First-principles data

r²SCAN+D3(BJ)-ATM gives YTiWIr2 (I-4m2) a density of states within about 0.2 eV of the Fermi energy of 0.627 states/eV per atom.
DFT-LDA predicts that NSiZr2 (R-3m, rhombohedral) has a density of states within about 0.2 eV of the Fermi energy of 0.462 states/eV per atom, an average Fermi velocity of 5.572 10⁵ m/s, an isotropic shear modulus μ (Hill approximation) of 53.93 GPa, a Hill-averaged Young's modulus of 146.7 GPa, an elastic stiffness coefficient c11 of 242.3 GPa and an elastic stiffness coefficient c12 of 120.3 GPa.
HSE gives Pb4Ge3Sn (Cm) a density of states within about 0.2 eV of the Fermi energy of 0.391 states/eV per atom.
r²SCAN gives AuSn2In (I4/mmm) a density of states within about 0.2 eV of the Fermi energy of 0.386 states/eV per atom, an orientationally averaged unscreened plasma frequency of 8.517 eV, an intraband plasma energy for polarisation parallel to the basal plane of 8.425 eV, a Drude plasma energy ħω_p along the c axis of 8.698 eV, a direction-averaged ρλ of 9.392 10⁻¹⁶ Ω m² and a ρλ figure of merit for basal-plane transport of 9.523 10⁻¹⁶ Ω m².
r²SCAN-L gives Bi2CaZr (R-3m, rhombohedral) (+1.2% uniaxial strain along [1-100]) a density of states within about 0.2 eV of the Fermi energy of 0.238 states/eV per atom and an average Fermi velocity of 5.101 10⁵ m/s.
mBEEF predicts that CoGaMn2 (F-43m, cubic) (+2.4% biaxial strain in the (001) plane) has a density of states within about 0.2 eV of the Fermi energy of 0.368 states/eV per atom, an average Fermi velocity of 4.801 10⁵ m/s, a DOS spin polarization near EF of 26.25 %, a maximum site-projected spin moment of 3.642 Bohr magnetons, an elastic strain energy of 3.423 meV/atom and an average of the two in-plane principal stresses (tension taken as positive) of 1.627 GPa.
r²SCAN-L predicts that AlBa2Ga (R3m, rhombohedral) has a density of states within about 0.2 eV of the Fermi energy of 0.603 states/eV per atom.
GGA-PBEsol predicts that C2Nb2Zr (R-3m, rhombohedral) has a density of states within about 0.2 eV of the Fermi energy of 0.292 states/eV per atom, an isotropic shear modulus μ (Hill approximation) of 129.2 GPa, a Hill-averaged Young's modulus of 326.8 GPa, an elastic stiffness coefficient c11 of 429.7 GPa, an elastic stiffness coefficient c12 of 120.7 GPa and an elastic stiffness coefficient c13 of 135.6 GPa.
r²SCAN+SOC gives La6Cu3Ni (Amm2) (+1% uniaxial strain along [010], other dimensions held) (remark: doubtful) a density of states within about 0.2 eV of the Fermi energy of 0.964 states/eV per atom.
r²SCAN+SOC predicts that Heusler AlCo2Nb has a density of states within about 0.2 eV of the Fermi energy of 0.211 states/eV per atom, a maximum site-projected spin moment of 1.182 Bohr magnetons and a largest absolute orbital contribution to an atom's magnetic moment of 0.032 Bohr magnetons. As measured, it has an ordered moment of 0.67 μB (for Co).
r²SCAN gives AlBaCdGa2 (I-4m2, tetragonal) a density of states within about 0.2 eV of the Fermi energy of 0.299 states/eV per atom.
optB86b-vdW gives In2Ga3As3Bi2 (R3m) (on the lattice of In2Ga3As3Sb2) a density of states within about 0.2 eV of the Fermi energy of 0.108 states/eV per atom.
rSCAN predicts that epsilon-Fe2N-type CW2 has a density of states within about 0.2 eV of the Fermi energy of 0.553 states/eV per atom.
OFR2 gives Pt5W (P-62m, hexagonal) (+2% uniaxial strain along [1-100]) a density of states within about 0.2 eV of the Fermi energy of 1.069 states/eV per atom, an elastic strain energy of 4.644 meV/atom and a longitudinal stress in uniaxial tension (+) or compression (−) of 4.790 GPa.
HSE gives BiIn (P4/nmm, tetragonal) (+2.4% biaxial strain in the (001) plane, other dimensions held) (remark: doubtful) a density of states within about 0.2 eV of the Fermi energy of 0.234 states/eV per atom.
r²SCAN+rVV10 predicts that HfPbS3Te (P3m1) (on the lattice of HfSnS3Te) has a density of states within about 0.2 eV of the Fermi energy of 0.469 states/eV per atom.
r²SCAN+rVV10 predicts that AlFe2Mn2 (R-3m, rhombohedral) has a density of states within about 0.2 eV of the Fermi energy of 0.538 states/eV per atom, a DOS spin polarization near EF of -26.68 % and a maximum site-projected spin moment of 3.435 Bohr magnetons.
AM05+SOC gives Ga4Sb3P (P-43m) (-4.5% uniaxial strain along [111]) a density of states within about 0.2 eV of the Fermi energy of 0.043 states/eV per atom.
vdW-DF3-opt1 predicts that Ba2Cd3Ge4Zn (C222, orthorhombic) has a density of states within about 0.2 eV of the Fermi energy of 0.241 states/eV per atom.
r²SCAN predicts that HfNbZn2 (Fm-3m, cubic) has a density of states within about 0.2 eV of the Fermi energy of 0.950 states/eV per atom, an average Fermi velocity of 2.633 10⁵ m/s, an orientationally averaged unscreened plasma frequency of 3.794 eV and a direction-averaged ρλ of 11.00 10⁻¹⁶ Ω m².
GGA-PBEsol predicts that L12 Pt3Sn (Pm-3m, cubic) (-1% biaxial strain in the (001) plane) has a density of states within about 0.2 eV of the Fermi energy of 0.301 states/eV per atom, an average Fermi velocity of 3.199 10⁵ m/s, an elastic strain energy of 2.604 meV/atom and an average of the two in-plane principal stresses (tension taken as positive) of -2.664 GPa.
r²SCAN predicts that CoRu3 (C2/m, monoclinic) has a density of states within about 0.2 eV of the Fermi energy of 1.094 states/eV per atom and an average Fermi velocity of 4.582 10⁵ m/s.
MS1 predicts that Cd4GeS5 (I4/mmm) (on the lattice of Cd4SnS5) has a density of states within about 0.2 eV of the Fermi energy of 0.035 states/eV per atom.
optB88-vdW predicts that B1 CCr (-1.6% biaxial strain in the (110) plane) has a density of states within about 0.2 eV of the Fermi energy of 0.967 states/eV per atom, an average Fermi velocity of 2.581 10⁵ m/s, a DOS spin polarization near EF of 51.60 % and a maximum site-projected spin moment of 1.437 Bohr magnetons.
HSE predicts that BaLa2O2 (I4/mmm, tetragonal) has a density of states within about 0.2 eV of the Fermi energy of 0.689 states/eV per atom, an isotropic shear modulus μ (Hill approximation) of 10.90 GPa, a Hill-averaged Young's modulus of 28.89 GPa, an elastic stiffness coefficient c11 of 68.74 GPa, an elastic stiffness coefficient c12 of 5.06 GPa and an elastic stiffness coefficient c13 of 14.26 GPa.
HSE predicts that AlC2W (P3m1, trigonal) has a density of states within about 0.2 eV of the Fermi energy of 0.330 states/eV per atom and an average Fermi velocity of 3.802 10⁵ m/s.
HSE gives D019 Co3W (P6_3/mmc, hexagonal) (-3% biaxial strain in the (0001) plane, other dimensions held) a density of states within about 0.2 eV of the Fermi energy of 0.189 states/eV per atom, a DOS spin polarization near EF of -19.85 % and a maximum site-projected spin moment of 1.110 Bohr magnetons.
PBEsol+SOC predicts that Co7In (Fm-3m) (on the lattice of Rh7In) has a density of states within about 0.2 eV of the Fermi energy of 1.873 states/eV per atom, a maximum site-projected spin moment of 1.915 Bohr magnetons and a largest absolute orbital contribution to an atom's magnetic moment of 0.128 Bohr magnetons.
rSCAN predicts that Al2CdTe4 (I422, tetragonal) has a density of states within about 0.2 eV of the Fermi energy of 0.167 states/eV per atom.
r²SCAN+rVV10 gives CoMg2Sn (P6_3/mmc, hexagonal) a density of states within about 0.2 eV of the Fermi energy of 0.549 states/eV per atom.
optB86b-vdW predicts that AlPt4Ti (Cmmm, orthorhombic) has a density of states within about 0.2 eV of the Fermi energy of 0.440 states/eV per atom.
HISS+SOC gives TiTaNi2Si2 (Amm2) a density of states within about 0.2 eV of the Fermi energy of 0.316 states/eV per atom.